Co2Cr2O7 (space group Fdd2) | DFT (r2SCAN) | highest spin moment of any atom 2.730 μB
PbNiCl4 (space group C2/m) | rev-vdW-DF2 | mean atomic volume 24.0 Å3/atom
LiCa2BiO4 (space group P4/mmm) | MACE-MPA-0 (machine-learned potential) | wavenumber of the lowest-lying optical phonon at the Brillouin zone centre (negative if imaginary) -206.5 cm⁻¹
SiSn (space group Pmm2) | DFT-PBE (remark: without LO-TO splitting) | highest-frequency Γ mode without LO–TO splitting 377 cm⁻¹
LiSe2NbO7 (space group Cmcm) | hybrid DFT (HSE06) | theoretical energy band gap 3.53 eV
KAg2BN2 (space group I4/mmm) | RPBE (remark: doubtful) | average DOS within approximately ±0.2 eV of the Fermi level 0.077 states/eV per atom
CoNiCu (space group P3m1), -3% strain along [1-100], no Poisson relaxation | EAM (force field) | E_strain 9.830 meV per atom | tension-positive uniaxial stress -9.736 GPa
CsLiCrO4 (space group F-43m), -3% biaxial strain in the (111) plane | PET-MAD-S 1.6 (machine-learned potential) | wavenumber of the lowest-lying optical phonon at the Brillouin zone centre (negative if imaginary) -82.92 cm⁻¹
Pb3SnS2Se2 (space group Pmmm) | PET-OMAD-S (machine-learned potential) | wavenumber of the lowest-lying optical phonon at the Brillouin zone centre (negative if imaginary) -68.58 cm⁻¹
Pt2Se3Te (space group P3m1), (0001) in-plane biaxial strain of -2.4% | vdW-DF-C09 | mean atomic volume 21.2 Å3/atom
ilmenite-type LN (space group R-3), external pressure of 8 GPa | DFT-PBEsol | a 5.104 Å | c-axis length 13.55 Å | mass per unit volume 4.817 g/cc | avg. NN distance r_NN 1.909 Å | shortest O–neighbor distance in the first coordination shell 1.877 Å | longest O bond length in the first coordination shell 2.154 Å; vs lab value: LiNbO3 (R-3) at ambient pressure: a = 5.212, c = 14.356 Å (powder, Powder X-ray Rietveld refinement); LiNbO3 (R3c) at ambient pressure: density 4.64 g/cm³ (298 K)
PbZnSeTe (space group P3m1) | DFT-PBEsol | mass per unit volume 6.054 g/cc | avg. NN distance r_NN 2.622 Å | a 4.315 Å | c-axis length 8.149 Å | average distance from the Pb site to its 4 nearest neighbors 3.000 Å
Cs2Ag2TiS4 (space group P42/mcm) | hybrid DFT (HSE06) | theoretical energy band gap 2.35 eV; vs lab value: optical gap 2.44 eV (at an unstated temperature, from optical measurements)
RbNbSe3 (space group Amm2) | DFT-PBEsol (remark: doubtful) | VRH shear modulus G 12.39 GPa | E_Hill 33.04 GPa | Poisson's ratio (Hill) 0.334 | longitudinal acoustic velocity (polycrystalline average) 3.123 km s⁻¹ | isotropic aggregate V_S 1.561 km s⁻¹ | θ_D from elastic constants 173.5 K
Sr2TiRuO6 (space group I4/m), (001) in-plane biaxial strain of +1.2% | DFT-PBE | a 5.627 Å | c-axis length 7.843 Å | mass per unit volume 5.619 g/cc | avg. NN distance r_NN 2.115 Å | shortest O–neighbor distance in the first coordination shell 1.945 Å | longest O bond length in the first coordination shell 2.003 Å
PtAsF, 2D form, uniaxial strain of +3% in the sheet plane, transverse to the shortest primitive vector, no Poisson relaxation | DFT (LDA) (remark: without LO-TO splitting) | highest-frequency Γ mode without LO–TO splitting 340 cm⁻¹
marcasite iron ditelluride (space group Pnnm) | DFT-PBE (remark: doubtful) | average DOS within approximately ±0.2 eV of the Fermi level 0.146 states/eV per atom
InPbS (space group R-3m) | rev-vdW-DF2 | mass per unit volume 6.728 g/cc | avg. NN distance r_NN 2.696 Å | a 3.763 Å | c-axis length 42.76 Å | average distance from the S site to its 3 nearest neighbors 2.525 Å
CuAu-I GaAlAs2 | GFN1-xTB (tight binding) | mean atomic volume 22.8 Å3/atom
CdZn3O4 (space group Amm2), on the lattice of MgZn3O4 | DFT-PBEsol | conduction-band effective mass 0.10 mₑ
copper | DFT (LDA) | D(E_F) 0.289 states/eV per atom | mean carrier speed at the Fermi energy 11.13 10⁵ m/s | VRH shear modulus G 64.40 GPa | E_Hill 173.6 GPa | elastic stiffness constant C11 234.5 GPa | elastic stiffness constant C12 168.2 GPa; vs lab value: shear modulus 44 GPa (approximate value), Young's modulus 130 GPa (fcc, 298 K), C11 168.3 GPa (fcc), C12 121 GPa (single crystal, 300 K)
Bi2Sb4Te9 (space group P-3m1), -4.5% biaxial strain in the (0001) plane | r2SCAN+D3(BJ) | E_strain 34.38 meV per atom | mean biaxial stress (tension positive) -3.833 GPa
PbSi5C5Sn (space group P3m1), external pressure of 4 GPa | DFT (LDA) | mean atomic volume 12.7 Å3/atom
Ga4Se3S (space group P3m1) | GW (G₀W₀@PBE) | theoretical smallest direct gap 1.789 eV
ZrPt2Se6 (space group P-3m1) | rev-vdW-DF2 | mean atomic volume 22.9 Å3/atom
Pt2Pd3Ge2Si3 (space group P3m1) | MS2 (remark: doubtful: it includes the strain energy of another functional's geometry) | formation enthalpy -0.11 eV atom⁻¹
ZrSSe, 2D form | DFT-PBEsol (remark: doubtful) | CBM depth below vacuum 5.19 eV
fluorite cadmium(II) fluoride | DFT-PBE | K_0 94 GPa; vs lab value: bulk modulus 105.4 GPa (adiabatic)
In4GaP3As2 (space group R3m), (0001) in-plane biaxial strain of +2.4% | GFN1-xTB (tight binding) | mean atomic volume 26.7 Å3/atom
Rb2Cs2PCl (space group R-3m) | DFT-PBE | a 5.970 Å | c-axis length 28.22 Å | mass per unit volume 2.877 g/cc | avg. NN distance r_NN 3.470 Å
Hf2P3I3 (space group Pm), (001) in-plane biaxial strain of -1% | rev-vdW-DF2 | theoretical smallest direct gap 0.491 eV
Ca2Sb (space group I4/mmm) | DFT-PBEsol | elastic stiffness constant C44 24.26 GPa | Poisson's ratio (Hill) 0.205 | longitudinal acoustic velocity (polycrystalline average) 4.476 km s⁻¹ | isotropic aggregate V_S 2.726 km s⁻¹ | θ_D from elastic constants 286.9 K